Calculated properties

formula  symmetry  system  functional  remark  result  measured
Al2Cd3Ge3O12(110) slab  Ia-3d, no. 230  -  r2SCAN+rVV10  -  IP 6.71 eV  -
Mg2GeSe4  I-4, no. 82  -  HSE06  -  theoretical lowest direct bandgap 2.60 eV; theoretical Eg (with SOC) 2.47 eV  Mg2GeSe4 (orthorhombic, Pnma): band gap = 2.02 eV (single crystal)
CdCu4Ge2S7  Cc, no. 9  -  HSE06  -  theoretical band-gap energy 1.56 eV  -
SnFeLaSrO6  Pc, no. 7  -  r2SCAN+U  -  total magnetic moment per atom 0.00 μ_B/atom  -
InCdPSe  R3m, no. 160  Mn_{In} defect  r2SCAN+rVV10, against HSE06's band edges  -  acceptor ionization energy 0.34 eV; ionization energy of the deepest defect level, measured from the nearer band edge 0.34 eV  -
AgCu4Tb(110) slab  F-43m, no. 216  -  the study of adsorption in HSE06+D4 (starting from r2SCAN's structures)  -  sulfur adsorption energy E_ads at the HSE06-D4 level -2.78 eV  -
InAgK  Cmcm, no. 63  -  r2SCAN  -  formation enthalpy -0.12 eV atom⁻¹  -
IrPr2Si2(20-1) slab  C2/m, no. 12  -  r2SCAN  -  work function Φ 2.38 eV  -
K2Sb4S7  C2/c  -  r2SCAN  -  ρ 3.59 g/cm³; ΔE vs. competing phases -5 meV per atom; crystal binding energy relative to isolated atoms 3.17 eV atom⁻¹  -
Fe2LuBC  Cmcm, no. 63  -  r2SCAN  -  cell volume per atom 11.3 Å^3/atom  -
Ga3MgLaO7  Cmm2, no. 35  -  PBEsol ΔSCF, scaled to measurement  -  estimated energy of the first Ce³⁺ 4f–5d absorption band 3.28 eV  -
Fe3Ni4  I4/mmm  -  r2SCAN  -  formation enthalpy -0.03 eV atom⁻¹  -
InSbO2  P63/mmc, no. 194  -  r2SCAN  -  total magnetic moment per atom 0.00 μ_B/atom  -
ordered K0.5Na2.5P  Immm, no. 71  -  the study of doping limits (r2SCAN+rVV10, against HSE06's band edges)  -  CBM energy minus n-type Fermi-level pinning energy -1.245 eV; p-type dopability limit above the valence band edge 0.73 eV  -
Sm2Mn2O7  Fd-3m  -  HSE06  4f levels left out  theoretical band-gap energy 2.45 eV  -
Ge4Se9  Pca21, no. 29  -  HSE06  -  theoretical lowest direct bandgap 2.32 eV  -